Compound	Symmetry	System	Theory	Remark	Result	measured
SrNbSbS6	P312	-	DFT (PBEsol)	doubtful	average DOS within approximately ±0.2 eV of the Fermi level 0.137 states/eV per atom	-
GeScSbTe4	R3m	-1.6% biaxial strain in the (0001) plane	rev-vdW-DF2	-	perpendicular strain ε⊥ along the (0001) normal 1.561 %	-
VNiGeSi	Pm, no. 6	-	SevenNet-0 (machine-learned potential)	-	V/N 13.9 Å^3/atom	-
BiCuSeO	P4/nmm, no. 129	external pressure of 5 GPa	DFT (r2SCAN)	-	softest optical mode frequency at q = 0 (negative if unstable) 46.57 cm^-1	-
InBNP	P3m1, no. 156	-	rev-vdW-DF2	-	softest optical mode frequency at q = 0 (negative if unstable) -63.04 cm^-1	-
CoAl2	P-3m1, no. 164	-	DFT (PBEsol)	-	V/N 13.3 Å^3/atom	-
AlBiFe2O6	R3, no. 146	-	DFT (PBEsol)	-	V/N 10.5 Å^3/atom	-
CaMgCo2Al8	Cmmm	-	WC	doubtful: it includes the strain energy of another functional's geometry	E_f -0.31 eV/atom	-
CuScCr2Se6	R3, no. 146	at the lattice parameters of CuAlCr2Se6	hybrid DFT (HSE06)	-	calculated bandgap energy 0.00 eV	-
ordered In0.5Al0.5As0.875Sb0.125	Pm, no. 6	+1% (001) biaxial strain	DFT (PBE)	-	V/N 27.4 Å^3/atom	-
RbYCdN2	Ima2	-	DFT (PBEsol)	-	crystallographic density Dx 4.394 g/cm^3; nearest-neighbor distance averaged over all atoms 2.404 angstrom; lattice parameter a 8.164 angstrom; b-axis length 8.657 angstrom; lattice constant c 13.47 angstrom	-
ZrFe4Al8	I4/mmm	-	DFT (PBE)	-	net magnetization 0.37 Bohr magnetons per atom	-
Sr2TiNbO6	P4/mmm, no. 123	-	SevenNet-0 (machine-learned potential)	-	polycrystalline shear modulus in the Voigt-Reuss-Hill approximation 79.07 GPa; E_VRH 204.6 GPa; elastic tensor component C11 302.4 GPa; elastic tensor component C12 97.50 GPa; elastic tensor component C13 99.54 GPa; elastic tensor component C33 287.8 GPa	-
ordered Sn0.1Si0.4Ge0.5	I-4, no. 82	uniaxially strained by -1% along [001]	GFN1-xTB (tight binding)	-	harmonic average of the effective mass of holes over crystal directions 0.228 m0; energy difference ΔE with respect to the unstrained lattice 0.537 meV/atom; σ_uniaxial (tensile > 0) -0.712 GPa	-
ordered W0.5Mo0.5Co3	P-6m2, no. 187	-	SevenNet-0 (machine-learned potential)	-	softest optical mode frequency at q = 0 (negative if unstable) 87.44 cm^-1	-
ordered Si0.5Ge1.5N2O	P1, no. 1	uniaxially strained by -0.8% along [010]	DFT (PBE)	-	V/N 13.6 Å^3/atom	-
TmAu2In	Fm-3m	on the lattice of TmCu2In	DFT (PBE)	-	average DOS within approximately ±0.2 eV of the Fermi level 3.114 states/eV per atom; mean carrier speed at the Fermi energy 1.178 10⁵ m/s; spin polarization near EF -86.41 %; maximum site-projected spin moment 1.366 μB	-
CsCl-type TmZn	-	-	DFT (LDA)	-	V/N 20.4 Å^3/atom	volume = 21.70 Å³/atom (diffraction)
cubic barium titanate	-	strained +2.25% in shear between [001] and [110]	DFT (PBEsol)	-	harmonic average of the effective mass of holes over crystal directions 1.088 m0; energy difference ΔE with respect to the unstrained lattice 2.534 meV/atom; shearing stress (τ) 2.865 GPa	-
RuGe	F-43m, no. 216	-	GW (G0W0 from PBE)	-	calculated bandgap energy 0.36 eV	RuGe (B20 cubic, P213): band gap = 0.15 eV (ceramic, electrical resistivity)
AlGa3Bi4	P-43m	-	DFT (PBEsol)	-	softest optical mode frequency at q = 0 (negative if unstable) 29.75 cm^-1	-
NaRuO2	R-3m	-1.5% uniaxial strain along [0001]	PET-OMat-S+D3(BJ) (machine-learned potential)	-	softest optical mode frequency at q = 0 (negative if unstable) 186.4 cm^-1	-
TaWS3Se	P3m1, no. 156	+2% (0001) biaxial strain, out-of-plane dimension fixed	PBE+D3(BJ)	-	average DOS within approximately ±0.2 eV of the Fermi level 0.421 states/eV per atom; energy difference ΔE with respect to the unstrained lattice 11.42 meV/atom; ⟨σ∥⟩ (tension positive) 4.891 GPa	-
ordered WVSe1.5Te2.5	P3m1, no. 156	-	rev-vdW-DF2	-	net magnetization 0.13 Bohr magnetons per atom	-